formula  space group  functional  volume [Å³ per atom]  experimental value
Mg2YCo2  I4/mmm, no. 139  optB88-vdW  17.8  -
SrRu2GeP  I4mm, no. 107  LDA  17.5  -
AuSbS2  Pnma  r2SCAN+D3(BJ)  23.1  -
SrBr2 (strontium bromide)  P42/mnm, no. 136  HSE06  39.7  SrBr2 (P4/n): volume = 32.22 Å³/atom (diffraction)
Ba4Hf3SnO12  P4/mmm, no. 123  r2SCAN  14.5  -
Li2PbGeS4  I-42m  MS0  20.8  -
Tl2HfZrS4Cl2  Pm, no. 6  r2SCAN  26.8  -
Cs2SrSn2Se3S  Cm, no. 8  HSE06  35.2  -